{"formula": "thallium erbium vanadium oxide (Tl3ErV2O8)", "sg": "P-3m1, No. 164", "xc": "PBEsol0", "calculated energy band gap [eV]": 4.65}
{"formula": "Cu", "sg": "Fm-3m, No. 225", "experiment": "shear modulus = 44.1 GPa (polycrystal, 298 K, annealed), Young's modulus = 124 GPa (wire), C11 = 168.4 GPa (single crystal, 300 K), C12 = 122.1 GPa (single crystal, 298 K), C44 = 75 GPa (from elastic measurements), Poisson's ratio = 0.35 (298 K)", "xc": "EAM (force field)", "polycrystalline shear modulus in the Voigt-Reuss-Hill approximation [GPa]": 46.16, "VRH Young's modulus [GPa]": 124.7, "single-crystal elastic constant C11 [GPa]": 167.4, "single-crystal elastic constant C12 [GPa]": 124.5, "single-crystal elastic constant C44 [GPa]": 76.58, "ν (Hill average)": 0.350}
{"formula": "Mg-Ta-Co-Ga compound MgTaCo4Ga2", "sg": "P4/mmm, No. 123", "case": "ε_[110] = +1.5%, uniaxial", "xc": "DFT (PBEsol)", "electronic density of states near the Fermi level (within about 0.2 eV) [states/eV per atom]": 0.660, "spin polarization near E_F [%]": 33.01, "maximum local spin moment [μB]": 0.266, "total energy per atom referenced to zero strain [meV per atom]": 0.717, "axial stress under uniaxial loading (tensile positive) [GPa]": 1.139}
{"formula": "cesium vanadium chloride (CsVCl3)", "sg": "P6_3/mmc, No. 194", "case": "(0001) in-plane biaxial strain of +1.5%", "experiment": "unstrained CsVCl3 (P63/mmc): ordered moment = 1.97 μB (for V, neutron diffraction)", "xc": "r²SCAN+rVV10", "remark": "doubtful: the run may have ended in a false, metastable or unconverged electronic or spin state", "maximum local spin moment [μB]": 1.994}
{"formula": "hafnium tantalum vanadium carbide (HfTa2VC3)", "sg": "R3m, No. 160", "case": "(0001) in-plane biaxial strain of +2%", "xc": "r2SCAN meta-GGA", "unit cell dimension a [Å]": 3.182, "unit-cell parameter c [Å]": 29.83, "mass density [g cm⁻³]": 11.95, "mean nearest-neighbour (NN) spacing [Å]": 2.179, "minimum first-shell coordination distance d_min of Ta [Å]": 2.231, "maximum distance from Ta to its first-shell neighbors [Å]": 2.330}
{"formula": "ZnH12TeO9", "sg": "R3, No. 146", "case": "pressure: 3 GPa", "xc": "HSE06 hybrid DFT", "unit cell dimension a [Å]": 8.885, "unit-cell parameter c [Å]": 8.507, "mass density [g cm⁻³]": 2.990, "mean nearest-neighbour (NN) spacing [Å]": 1.153, "mean distance d_avg of the 6 nearest atoms from the Zn site [Å]": 2.097}
{"formula": "Sb4S3", "sg": "R-3m, No. 166", "xc": "DFT-LDA", "remark": "doubtful: it relaxed to a cell whose proportions differ from the given one's by over 8%", "V/N [A^3/atom]": 24.8}
{"formula": "Cu4Hg2SnGeSe8", "sg": "Amm2, No. 38", "xc": "DFT (PBEsol)", "E_form [eV per atom]": -0.24}
{"formula": "Rh-Ni compound Rh4Ni", "sg": "R-3m, No. 166", "xc": "DFT (PBEsol)", "electronic density of states near the Fermi level (within about 0.2 eV) [states/eV per atom]": 1.461, "spin polarization near E_F [%]": -11.63, "maximum local spin moment [μB]": 0.465}
{"formula": "Y-Co-Al-Ga compound YCoAlGa", "sg": "Cmc2_1, No. 36", "xc": "DFT (PBEsol)", "elastic Debye temperature θ_D [K]": 354.8}
{"formula": "scandium gold telluride (ScAuTe2)", "sg": "R-3m, No. 166", "case": "with the lattice vectors of ScInTe2", "xc": "r²SCAN+rVV10", "electronic density of states near the Fermi level (within about 0.2 eV) [states/eV per atom]": 0.220, "⟨v_F⟩ [10⁵ m/s]": 3.434}
{"formula": "Ag2BiAsSe4", "sg": "Imma", "case": "at 1 GPa", "xc": "r2SCAN meta-GGA", "maximum distance from Ag to its first-shell neighbors [Å]": 2.915, "relative change in volume ΔV/V_0 [%]": -1.455}
{"formula": "Fe-Co-Pd compound Fe3Co4Pd3", "sg": "P3m1, No. 156", "xc": "MACE-MPA-0 (machine-learned potential)", "E_form [eV per atom]": 0.11}
{"formula": "Mg3RuPd2InGa2", "sg": "Amm2, No. 38", "xc": "r2SCAN meta-GGA", "V/N [A^3/atom]": 16.9}
{"formula": "Cu2ZnSnSeTe3", "sg": "Ama2, No. 40", "xc": "HSE06 hybrid DFT", "remark": "doubtful: it includes the strain energy of another functional's geometry", "E_form [eV per atom]": -0.38}
{"formula": "lanthanum nickel platinum oxide (La4Ni3PtO10)", "sg": "P-1, No. 2", "case": "(001) in-plane biaxial strain of -1%", "xc": "HSE06 hybrid DFT", "unit cell dimension a [Å]": 5.526, "b [Å]": 5.557, "unit-cell parameter c [Å]": 7.676, "mass density [g cm⁻³]": 7.719, "mean nearest-neighbour (NN) spacing [Å]": 2.038, "minimum first-shell coordination distance d_min of Ni [Å]": 1.855}
{"formula": "rubidium silver thallium fluoride (Rb2AgTlF6)", "sg": "C2/m, No. 12", "case": "ε_[100] = +1%, uniaxial", "xc": "HSE06 hybrid DFT", "calculated energy band gap [eV]": 2.67}
{"formula": "Cr-Ru-Mg-Zn compound CrRu2MgZn", "sg": "Pmmn, No. 59", "case": "(100) in-plane biaxial strain of +0.75%", "xc": "r2SCAN meta-GGA", "electronic density of states near the Fermi level (within about 0.4 eV) [states/eV per atom]": 0.688, "total energy per atom referenced to zero strain [meV per atom]": 0.986, "average of the two in-plane principal stresses (tension taken as positive) [GPa]": 1.482}
{"formula": "gadolinium telluride (GdTe2)", "sg": "P4/nmm, No. 129", "case": "ε_[001] = -1%, uniaxial", "xc": "DFT (PBEsol)", "unit cell dimension a [Å]": 4.397, "unit-cell parameter c [Å]": 8.758, "mass density [g cm⁻³]": 8.091, "mean nearest-neighbour (NN) spacing [Å]": 3.134, "minimum first-shell coordination distance d_min of Gd [Å]": 3.147, "maximum distance from Gd to its first-shell neighbors [Å]": 3.242}
{"formula": "CO2", "sg": "P42/mnm", "case": "at 8 GPa", "experiment": "CO2 (solid, Pa-3) at ambient pressure: density = 1.53 g/cm³ (solid)", "xc": "HSE06+D3", "unit cell dimension a [Å]": 3.823, "unit-cell parameter c [Å]": 4.351, "mass density [g cm⁻³]": 2.299, "mean nearest-neighbour (NN) spacing [Å]": 1.158, "minimum first-shell coordination distance d_min of O [Å]": 1.158, "maximum distance from O to its first-shell neighbors [Å]": 1.158}
{"formula": "ruthenium zirconium nitride (RuZr5N5)", "sg": "C2/m, No. 12", "case": "ε_[100] = +3%, uniaxial", "xc": "r2SCAN meta-GGA", "maximum distance from Ru to its first-shell neighbors [Å]": 2.337, "⟨ε_⊥⟩ [%]": -1.043}
{"formula": "Ni2PSb2Cl", "sg": "P2_1, No. 4", "xc": "DFT (PBEsol)", "E_form [eV per atom]": -0.29}
{"formula": "Sr4Cu4AsPBi2", "sg": "P-6m2, No. 187", "xc": "DFT (PBEsol)", "V/N [A^3/atom]": 24.0}
{"formula": "C3H3IO2", "sg": "Cmce, No. 64", "case": "pressure: 1.5 GPa", "experiment": "C3H3IO2 (Cmce) at ambient pressure: volume = 13.97 Å³/atom (213 K, diffraction)", "xc": "rVV10", "V/N [A^3/atom]": 12.1}